DFT results

Within DFT (r2SCAN), F2IrO2 in I41md is found to have a volume per atom of 13.6 Å^3/atom.
LiCoSn4 in I4/mcm was studied in DFT (r2SCAN), where its volume per atom equals 20.1 Å^3/atom.
hcp Zn in P63/mmc was studied in DFT (r2SCAN), where its volume per atom equals 14.3 Å^3/atom. Measurements on it find a volume of 15.21 Å³/atom (diffraction).
Within DFT (r2SCAN), Ag3PSe4 in Pmn21 is found to have a volume per atom of 24.4 Å^3/atom.